DFT results

Compound; Symmetry; System; Functional; Remark; Result; observed
RuNiCu; No. 42; external pressure of 10 GPa; PBE; -; cell volume per atom 12 Å³/atom; -
LaAgTi2O6; P4/mmm; +2.4% biaxial strain in the (001) plane; PBEsol; -; cell volume per atom 12 Å³/atom; -
Rh2S3; No. 167; external pressure of 3 GPa; vdW-DF; -; cell volume per atom 17 Å³/atom; Rh2S3 (Pbcn) at ambient pressure: volume 15.54 Å³/atom (diffraction)
LaVTe4; No. 10; -; r²SCAN+D3(BJ)-ATM; -; magnetization M 0.3 Bohr magnetons per atom; -
SnGeSeTe; R3m; +3% uniaxial strain along [0001]; LDA; without LO-TO splitting; ω_max(Γ) 179 cm⁻¹; -
LiCuGa2S4; No. 5; -; PBEsol; doubtful; unit cell dimension b 10.44 Å; -
PbHgS2; R-3m; at 4 GPa; PET-OMAD-S (machine-learned potential); -; softest optical mode frequency at q = 0 (negative if unstable) 65.74 cm⁻¹; -
Zr2CSn MAX phase; No. 194; under biaxial strain of -1.5% in the (0001) plane; PBE; -; average DOS within approximately ±0.2 eV of the Fermi level 0.403 states/eV per atom; -
rock-salt CaO; No. 225; external pressure of 8 GPa; WC; -; calculated minimum vertical band gap 3.841 eV; CaO (NaCl structure, Fm-3m) at ambient pressure: smallest direct gap 6.88 eV (2 K, at X)
WMoS2Se2; P-6m2; +1.2% biaxial strain in the (0001) plane; GFN1-xTB (tight binding); doubtful: it relaxed to a cell whose proportions differ from the given one's by over 8%; cell volume per atom 19 Å³/atom; -
NbNi3; No. 139; external pressure of 6 GPa; PBEsol; -; "cell length a 3.562 Å; cell length c 7.328 Å; crystal density 9.606 g cm⁻³; mean nearest-neighbor separation 2.519 Å; mean distance d_avg of the 12 nearest atoms from the Nb site 2.543 Å"; NbNi3 (γ'' (body-centred tetragonal), I4/mmm) at ambient pressure: a = 3.624, c = 7.406 Å
ordered Ga0.625Al0.375N; No. 156; +1% axial strain in the [1-100] direction; PBEsol; -; "cell length a 3.177 Å; cell length c 20.43 Å; crystal density 5.072 g cm⁻³; mean nearest-neighbor separation 1.919 Å; minimum distance from Al to its nearest neighbors 1.897 Å; largest Al–ligand distance in the first coordination shell 1.921 Å"; -
PbNbCSn; No. 156; -; rev-vdW-DF2; -; average DOS within approximately ±0.4 eV of the Fermi level 0.529 states/eV per atom; -
Ti2CrN3; No. 164; -; r2SCAN; -; "average DOS within approximately ±0.2 eV of the Fermi level 0.405 states/eV per atom; spin polarization P close to the Fermi level 4.29 %; largest local magnetic moment (spin contribution) 2.487 μ_B"; -
K2AgSbBr6; Fm-3m; at 2 GPa; SevenNet-l3i5 (machine-learned potential); -; cell volume per atom 33 Å³/atom; -
B2 RuTi; No. 221; -; PBE; without LO-TO splitting; ω_max(Γ) 220 cm⁻¹; -
NbMoN2; No. 164; -2% axial strain in the [0001] direction; TPSS; -; average DOS within approximately ±0.2 eV of the Fermi level 0.378 states/eV per atom; -
MgZnSSe; P3m1; +3% biaxial strain in the (0001) plane, other dimensions held; revPBE; -; calculated bandgap 1.6 eV; -
Co; Im-3m; -; MEAM (force field); doubtful: the cell is unstable against strain in DFT; compression modulus 197 GPa; Co (P63/mmc): bulk modulus 181.5 GPa
HfV3O8; No. 10; -; SCAN; doubtful: it includes the strain energy of another functional's geometry; ΔHf -2.9 eV atom⁻¹; -
Ti5Nb2N7; No. 12; -; PBE; -; "cell length a 10.06 Å; unit cell dimension b 3.034 Å; cell length c 9.160 Å; crystal density 6.238 g cm⁻³; mean nearest-neighbor separation 2.125 Å; interaxial angle β in the conventional cell 95.31 deg"; -
Sb2S3; No. 62; +1.5% axial strain in the [010] direction; PBE+D3(BJ); -; "elastic strain energy 1.282 meV/atom; uniaxial stress (tension positive) 1.161 GPa"; -
Al5BN6; R3; -; TPSS; -; hole effective mass (harmonic mean over directions) 0.679 mₑ; -
Au2Ta2P3Cl3; Amm2; -; PBE; -; average DOS within approximately ±0.2 eV of the Fermi level 0.395 states/eV per atom; -